Calculated properties

Nowotny–Juza LiCdAs, (110) surface, film thickness 6.7 Å; HSE06; EA 3.52 eV
In6P4SbAs [Pm]; GFN1-xTB (tight binding); atomic volume 27.9 Å³ per atom
NiSiAs [F-43m], (110) surface, 9.9 Å film; LDA; electron work function 4.96 eV
CoAg [P$\bar{6}$m2, No. 187], (11$\bar{2}$0) surface, film thickness 6.8 Å; RPBE; electron work function 3.89 eV
wurtzite MgTe [P6$_3$mc, No. 186], neutral Te monovacancy, supercell size: 36 atoms; PBEsol; mean outward relaxation of the nearest neighbours around the defect -0.390 Å; maximum change in position of a host atom 0.572 Å
Ru3Al [Immm], (010) surface, 8.6 Å film; PBEsol; average nearest-neighbor distance 2.569 Å; height difference between the highest and lowest nuclei in the film 7.734 Å; smallest interatomic separation 2.535 Å
wurtzite CdTe, (10$\bar{1}$0) surface, film thickness 4.0 Å; PBEsol; EA 3.55 eV; vs experiment: CdTe (F-43m): electron affinity 4.28 eV (p-type)
Nb$_8$CN$_7$ [P$\bar{3}$m1, No. 164]; SevenNet-0 (machine-learned potential); atomic volume 11.0 Å³ per atom
Y$_2$O$_3$ [R$\bar{3}$c, No. 167]; PBEsol; calculated E$_g$ 4.40 eV; vs experiment: Y2O3 (cubic, Ia-3): band gap 5.6 eV
K2MgZnF6 [Fm-3m]; PBEsol; mixing energy relative to KMgF$_3$ and KZnF$_3$ in the Pm$\bar{3}$m structure 1.502 meV per atom
NbZrCN [P4/mmm, No. 123], neutral N monovacancy, 32-atom cell, chemical potentials of the pure elements; TPSS (remark: doubtful: it includes the strain energy of another functional's geometry); E$_f$ 2.97 eV
HfTiNbN$_3$ [Imm2, No. 44]; PBEsol; a 3.082 Å; lattice constant b 4.362 Å; cell parameter along the c axis 9.334 Å; density ρ 9.564 g/cm3; average nearest-neighbor distance 2.156 Å; smallest interatomic separation 2.117 Å
Li$_2$TaSbO$_6$ [R3, No. 146], neutral O monovacancy (site 2 of 2), 40-atom cell, chemical potentials of the pure elements; LDA (remark: doubtful); E$_f$ 4.38 eV
CdSnTe$_2$ [R$\bar{3}$m, No. 166], (11$\bar{2}$0) surface, film thickness 6.7 Å; PET-OMAD-S (machine-learned potential); surface energy 0.45 J m-2
ZnO [F$\bar{4}$3m, No. 216]; AM05; G$_H$ 40.54 GPa; Hill Young's modulus E$_H$ 111.0 GPa; elastic stiffness coefficient c$_{11}$ 167.0 GPa; elastic stiffness coefficient c$_{12}$ 128.0 GPa; elastic stiffness coefficient c$_{44}$ 65.80 GPa; Poisson's ratio ν$_H$ in the Hill approximation 0.369; vs experiment: ZnO (P63mc): shear modulus 47 GPa, Young's modulus 123 GPa, Poisson's ratio 0.36 (polycrystal, 298 K)
GaAl$_5$N$_4$As$_2$ [P3m1, No. 156], neutral As monovacancy (site 1 of 2), supercell size: 36 atoms; PBE+D3(BJ) (remark: doubtful: the average over energy may be far from the value at the Fermi level itself, and can even change the other way); density of states within about 0.4 eV of the Fermi energy 0.118 states/eV per atom
Ta6CN2 [P312]; PET-MAD-S 1.6 (machine-learned potential); G$_H$ 122.2 GPa; Hill Young's modulus E$_H$ 314.3 GPa; largest normal-mode wavenumber at the simulation cell's Brillouin-zone center 645.2 cm⁻¹; mixing energy relative to Ta$_2$N and Ta$_2$C in the P$\bar{3}$1m structure -20.77 meV per atom; Poisson's ratio ν$_H$ in the Hill approximation 0.286; isotropic aggregate V$_P$ 5.137 km s⁻¹
willemite-II Si$_3$N$_4$, neutral N monovacancy, silicon-rich, 28 atoms/cell; PBE; E$_f$ 3.42 eV
tetragonal CsHF$_2$; CHGNet 0.3.0 (machine-learned potential); atomic volume 19.3 Å³ per atom
NiPtF6 [R-3], neutral H interstitial, 32-atom cell; PBEsol; maximum change in position of a host atom 0.268 Å
Sr$_2$HfSnO$_6$ [I4/m, No. 87], (100) surface, film thickness 8.5 Å; RPBE (remark: doubtful: it includes the strain energy of another functional's geometry); surface energy 1.07 J m-2
SrCaH$_4$ [Pmc2$_1$, No. 26], (010) surface, film thickness 6.9 Å; PBEsol; surface energy 0.70 J m-2
NbSSe [P63mc], sheet, 2 layers; PBE+D3(BJ); average nearest-neighbor distance 2.508 Å; distance between the outermost atomic planes 9.411 Å; average interlayer spacing 6.165 Å
Mn$_3$Ir, (0001) slab, ~8 Å thick, outermost Mn replaced by Al; PBE; electron work function 4.60 eV
TaNb$_4$N$_5$ [P$\bar{6}$m2, No. 187], neutral N monovacancy (site 2 of 3), 40-atom cell, chemical potentials of the pure elements; PET-OMAD-S (machine-learned potential); E$_f$ 3.72 eV
Zn3S2Se [Cm], neutral S vacancy (site 4 of 4), 36-atom cell, from the pure elements; PET-OMat-S (machine-learned potential); E$_f$ 3.68 eV
LaAlTa$_2$O$_8$ [Cm, No. 8]; vdW-DF-C09; effective mass of electrons 0.86 m₀
HfO2, (100) film, about 7 Å thick; BLYP; calculated direct band gap 3.716 eV
TiW [Pm$\bar{3}$m, No. 221], neutral Ti monovacancy, supercell size: 32 atoms; r²SCAN; mean outward relaxation of the nearest neighbours around the defect -0.299 Å; maximum change in position of a host atom 0.299 Å
MnSeO$_4$ [Cmcm, No. 63]; PBE; atomic volume 13.8 Å³ per atom; vs experiment: MnSeO4 (Pnma): volume 13.39 Å³/atom (diffraction)
Ge6S3Se2Te [P3m1], Al substituting for Ge (site 6 of 6), 16.7% Al; PBEsol; a 3.809 Å; cell parameter along the c axis 19.87 Å; mean dopant–neighbour distance over the 6 closest atoms 2.688 Å; atomic volume change ΔΩ/Ω$_0$ -1.426 %
Mg$_2$CdC$_3$N$_6$ [C2/m, No. 12]; mBJ; directionally averaged hole effective mass (harmonic mean) 1.199 m₀